Calculated properties

Compound; Symmetry; System; Theory; Remark; Result; observed
HgPb4Se4Te; I4mm; -; r2SCAN meta-GGA; -; enthalpy of formation -0.50 eV atom⁻¹; -
CrGaF6; R-3; -; PBEsol+DMFT; -; "maximum PM-phase persistent d-shell moment 2.943 Bohr magnetons; largest instantaneous d-electron local moment 3.024 Bohr magnetons"; -
Ti12Cu3Ni; I4/mmm; -; DFT-LDA; -; DOS within ~0.4 eV of EF 1.099 states/eV per atom; -
P2Te3; #12; -; rev-vdW-DF2; doubtful: it relaxed to a cell whose proportions differ from the given one's by over 8%; volume 26.1 Å³ per atom; -
W3ReMn8; P3m1; -; MACE-MPA-0 (machine-learned potential); -; enthalpy of formation -0.16 eV atom⁻¹; -
Ti2NbSb; Ama2; -2.25% biaxial strain in the (001) plane; r2SCAN meta-GGA; -; "lattice constant a 5.119 Å; unit-cell parameter b 7.155 Å; c lattice constant 7.669 Å; ρ 7.340 g/cm³; average distance from each atom to its closest neighbor 2.658 Å; minimum first-shell coordination distance d_min of Ti 2.559 Å"; -
Y3AgPd2Si2Ge; Amm2; +3% uniaxial strain along [100], other dimensions held; OFR2; -; DOS within ~0.2 eV of EF 0.572 states/eV per atom; -
TaCoSi; Pnma; -; HSE06 hybrid DFT; doubtful: it includes the strain energy of another functional's geometry; enthalpy of formation -0.61 eV atom⁻¹; -
Ni3Fe; P63/mmc; -; r2SCAN meta-GGA; -; volume 10.8 Å³ per atom; Ni3Fe (Pm-3m): volume 11.14 Å³/atom (diffraction)
NaGaTe2; P-4m2; +0.5% biaxial strain in the (001) plane; r2SCAN meta-GGA; -; theoretical E_gap 0.66 eV; -
3R-GaSe; -; uniaxially strained by +2.4% along [1-100], zero transverse strain; rev-vdW-DF2; -; "strain-induced change in total energy 3.585 meV/atom; stress along the uniaxial loading direction (positive for tension) 2.050 GPa"; -
NbZr2Te3SSe2; Cm; -; optPBE-vdW; -; enthalpy of formation -1.00 eV atom⁻¹; -
Mg4PdCu3; #123; -; HSE06 hybrid DFT; -; DOS within ~0.2 eV of EF 0.257 states/eV per atom; -
SnHgSe2; -; two-dimensional structure; DFT (PBEsol); doubtful; IP 4.84 eV; -
Mn2Fe2Pd3; Imm2; -; r2SCAN meta-GGA; doubtful: it relaxed to a cell whose proportions differ from the given one's by over 8%; net magnetization 2.06 μ_B/atom; -
NbSTe; #8; under 1.5 GPa; rVV10; doubtful: the average over energy may be far from the value at the Fermi level itself, and can even change the other way; DOS within ~0.4 eV of EF 0.727 states/eV per atom; -